With AM05, we obtain for NiZrF$_6$ [Fm-3m, #225] (biaxially strained by +1.5% in the (001) plane, cell otherwise fixed) a largest spin moment on one atom of 1.712 μB, an energy relative to the unstrained cell of 5.232 meV/atom and a mean in-plane stress, positive in tension of 3.244 GPa. Calculations on Li3UO4 [I4/mmm] (+2% uniaxial strain along [100]) with PBEsol+SOC yield a largest spin moment on one atom of 0.890 μB and a largest orbital moment on one atom, in size of 1.179 μB. With PBEsol+U, we obtain for Mn3HgTe4 [P1] (+3% uniaxial strain along [010]) a largest spin moment on one atom of 4.571 μB. Calculations on LiLa$_2$RuO$_6$ [C2/m, #12] with HSE (remark: not the ground state) yield a largest spin moment on one atom of 1.819 μB. Experimentally, LiLa2RuO6 (P21/c) has an ordered moment of 2.2 μB (for Ru, give or take 0.2, by neutron diffraction). With r2SCAN+D3(BJ), we obtain for AgCuAsO$_4$ [I-4, #82] (+1.5% [100]/[001] shear strain) a largest spin moment on one atom of 0.655 μB, an energy relative to the unstrained cell of 0.207 meV/atom and a shear stress of 0.336 GPa. With optB88-vdW, we obtain for TiWS$_2$Te$_2$ [P-6m2, #187] (-2% strain applied along the [11-20] axis) a largest spin moment on one atom of 0.116 μB. With PBEsol0, we obtain for InMnGaF$_6$ [P312, #149] ((0001) in-plane biaxial strain of +1.5%) a largest spin moment on one atom of 4.463 μB, an energy relative to the unstrained cell of 2.214 meV/atom and a mean in-plane stress, positive in tension of 1.456 GPa. Calculations on MnHfO$_3$ [R-3, #148] with vdW-DF2 yield a largest spin moment on one atom of 4.521 μB.